Simulation summary

Task: estimate the HSE03 result for tetragonal RuIn3 (P42/mnm) (-1% biaxial strain in the (110) plane).
Answer: computed minimum direct band gap 0.877 eV

Q: What does SevenNet-l3i5 (machine-learned potential) give for orthorhombic WTa2Mo3 (Cmm2)?
A: The compression modulus is 244 GPa.

Q: What does DFT (r2SCAN) give for Pt4AlGa3Ge4 (P-43m) (-1% uniaxial strain along [001])?
A: The theoretical density is 10.28 g/cm³, the average distance from each atom to its closest neighbor is 2.567 Å, the minimum distance from Al to its nearest neighbors is 2.544 Å, the distance from Al to its farthest first-shell neighbor is 2.544 Å and the mean lateral strain ε_lat is 0.436 %.

Task: estimate the SevenNet-l3i5 (machine-learned potential) result for GaSbO4 (C2/m).
Answer: ΔH_f -1.48 eV per atom

Experimentally, BaAg2S2 (P-3m1) has a = 4.386, c = 7.194 Å (X-ray diffraction).
Q: What does DFT (PBEsol) give for BaAg2S2 (P-3m1)?
A: The theoretical density is 6.071 g/cm³, the average distance from each atom to its closest neighbor is 2.708 Å, the cell length a is 4.301 Å, the c is 7.122 Å and the average distance from the Ba site to its 6 nearest neighbors is 3.091 Å.

Task: estimate the HSEsol result for orthorhombic Mg3RhGa2 (Immm) (remark: doubtful: it relaxed to a cell whose proportions differ from the given one's by over 8%).
Answer: softest optical mode frequency at q = 0 (negative if unstable) 73.38 1/cm

Q: What does DFT (r2SCAN) give for orthorhombic La2NiGa3 (Pmm2)?
A: The mean atomic volume is 22.6 Å^3/atom.

Q: What does Stillinger-Weber (force field) give for monoclinic Cd3Hg3Se2TeS3 (Cm)?
A: The Hill-averaged shear modulus G_H is 25.66 GPa, the E_Hill is 66.85 GPa, the max. Γ phonon freq. (computed cell) is 350.4 1/cm, the alloy formation enthalpy from the Cm parent compounds Cd3Hg3Se2Te4 and Cd3Hg3Se2S4 is 15.25 meV atom⁻¹, the ν_H is 0.303 and the longitudinal sound speed in the polycrystalline material is 3.678 km/s.

Task: estimate the r²SCAN+SOC result for Sn6STe5 (P-3m1) (-4.5% biaxial strain in the (10-10) plane, other dimensions held).
Answer: strain energy E_s 47.06 meV atom⁻¹ and mean biaxial stress (tension positive) -5.901 GPa

Q: What does DFT (PBEsol) give for orthorhombic SrAl2PtPb (Fmm2)?
A: The mean atomic volume is 22.5 Å^3/atom.

Task: estimate the hybrid DFT (HSE06) result for rhombohedral In3Al2P2As3 (R3m) (+1% biaxial strain in the (0001) plane, other dimensions held).
Answer: softest optical mode frequency at q = 0 (negative if unstable) 39.30 1/cm

Q: What does SevenNet-l3i5 (machine-learned potential) give for trigonal Rb2PdF6 (P-3m1)?
A: The Hill-averaged shear modulus G_H is 7.79 GPa, the E_Hill is 20.70 GPa, the stiffness matrix element C11 is 42.23 GPa, the stiffness matrix element C12 is 16.68 GPa, the stiffness matrix element C13 is 12.27 GPa and the stiffness matrix element C33 is 23.70 GPa.

Task: estimate the DFT (PBEsol) result for tetragonal Ti4Cu3Hg (I4/mmm).
Answer: mean atomic volume 14.7 Å^3/atom

Q: What does HISS give for La6AsP2Sb3 (C2/m)?
A: The mean atomic volume is 31.5 Å^3/atom.

Q: What does PET-OMat-S (machine-learned potential) give for CdHfN2 (R-3m) (+0.8% biaxial strain in the (0001) plane)?
A: The strain energy E_s is 2.074 meV atom⁻¹ and the mean biaxial stress (tension positive) is 3.212 GPa.

Task: estimate the hybrid DFT (HSE06) result for ScZrRu2 (P4/mmm).
Answer: ΔH_f -0.87 eV per atom

Task: estimate the DFT (r2SCAN) result for cubic V3In (Pm-3n).
Answer: mean atomic volume 15.1 Å^3/atom

Q: What does DFT (r2SCAN) give for Zn5SSe4 (R3m) (remark: without LO-TO splitting)?
A: The highest Γ-point phonon frequency is 317 1/cm.

Q: What does DFT (PBEsol) give for monoclinic Ca6Al2N (C2/m)?
A: The theoretical density is 2.136 g/cm³, the average distance from each atom to its closest neighbor is 2.588 Å, the cell length a is 12.06 Å, the length of lattice vector b is 6.983 Å, the c is 6.987 Å and the lattice parameter β (conventional cell) is 125.4 degrees.

Task: estimate the DFT (PBEsol) result for RbScPH (P63mc).
Answer: softest optical mode frequency at q = 0 (negative if unstable) 51.36 1/cm, average high-frequency dielectric constant 5.138, long-wavelength refractive index n_∞ averaged over polarisation directions 2.267 and n_e − n_o -0.414

Q: What does DFT (PBEsol) give for orthorhombic Y2ZnSi2 (Immm)?
A: The longitudinal sound speed in the polycrystalline material is 5.780 km/s, the S-wave velocity of the polycrystalline material is 3.422 km/s and the Debye temperature from elastic constants is 418.5 K.

Q: What does GW (G0W0 from r²SCAN) give for monoclinic Ge2C3 (C2/m)?
A: The computed band gap is 1.18 eV.

Task: estimate the DFT (r2SCAN) result for cubic NaLaRuH6 (F-43m).
Answer: cell length a 7.292 Å, theoretical density 4.608 g/cm³, average distance from each atom to its closest neighbor 1.900 Å, minimum distance from Na to its nearest neighbors 2.581 Å and distance from Na to its farthest first-shell neighbor 2.581 Å

Task: estimate the PBEsol+DMFT result for orthorhombic MgRuGa (Pmmm) (+0.8% biaxial strain in the (100) plane).
Answer: computed band gap 0.00 eV